Computed values

TmZn (Pm-3m, cubic) was studied in revPBE, where its orientation-averaged shear modulus G equals 34.8 GPa, its aggregate Young's modulus equals 87.8 GPa, its aggregate Poisson's ratio equals 0.262, its elastic constant C11 equals 91.7 GPa, its elastic constant C12 equals 46.3 GPa and its elastic constant C13 equals 46.3 GPa. As measured, it has a shear modulus of 38.1 GPa (single crystal, 300 K, Hill average of measured single-crystal elastic constants), a Young's modulus of 97 GPa (single crystal, 300 K, Hill average of measured single-crystal elastic constants), a Poisson's ratio of 0.27 (single crystal, 300 K, Hill average of measured single-crystal elastic constants), a C11 of 103 GPa (300 K) and a C12 of 55.23 GPa (300 K).

Within HSE06+D3, rock-salt BaSe (Fm-3m) is found to have an orientation-averaged shear modulus G of 24.4 GPa, an aggregate Young's modulus of 61.6 GPa, an aggregate Poisson's ratio of 0.260, an elastic constant C11 of 104 GPa, an elastic constant C12 of 12.2 GPa and an elastic constant C13 of 12.2 GPa.

potassium metavanadate (KVO3) (Pbcm, orthorhombic) was studied in r²SCANh, where its calculated minimum direct energy gap equals 4.42 eV. In experiments on it, the band gap is 3.1 eV (powder, 295 K, diffuse reflectance).

gallium(III) phosphide (GaP) was studied in revTPSS, where its compression modulus equals 81 GPa. As measured, it has a bulk modulus of 88 GPa (293 K).

ytterbium titanate (Yb2Ti2O7) (Fd-3m, cubic) was studied in HSE06, corrected for spin-orbit coupling, where its calculated E_g equals 4.04 eV.

Within BEEF-vdW, AlNiY (P-62m, hexagonal) is found to have an a of 6.965 Å and a length of lattice vector c of 3.940 Å. In the lab, it shows a = 7.04, c = 3.84 Å (ZrNiAl type).

marcasite iron ditelluride (Pnnm, orthorhombic) was studied in HSE06+D3, where its calculated minimum direct energy gap equals 1.59 eV.

α-cerium dicarbide was studied in r²SCANh, where its formation energy per atom equals -0.37 eV atom⁻¹. When it is measured, the formation enthalpy is -97.1 kJ/mol (tetragonal, 298 K).

Within GGA-PBEsol, L21 Ni2SnZr is found to have a longitudinal sound speed of 5.12 km/s, a transverse sound velocity v_t of 2.41 km/s and a Debye temperature (Θ_D) of 322 K. Experimentally, it has a Debye temperature of 318 K (Heusler).

Within AM05, titanium tin carbide MAX phase (P6_3/mmc, hexagonal) is found to have an orientation-averaged shear modulus G of 103 GPa, an aggregate Young's modulus of 250 GPa, an aggregate Poisson's ratio of 0.219, an elastic constant C11 of 283 GPa, an elastic constant C12 of 86.2 GPa and an elastic constant C13 of 79.9 GPa. In the lab, it shows a shear modulus of 83.9 GPa, a Young's modulus of 207.4 GPa and a Poisson's ratio of 0.24.

indium(I) bromide (InBr) (Cmcm, orthorhombic) was studied in rVV10, where its formation energy per atom equals -0.74 eV atom⁻¹. As measured, InBr (Cmcm) has a formation enthalpy of -176 kJ/mol (orthorhombic).

Within r²SCAN0, cubic scandium(III) oxide is found to have a compression modulus of 192 GPa. Experiment gives it a bulk modulus of 198 GPa (single crystal, equation of state).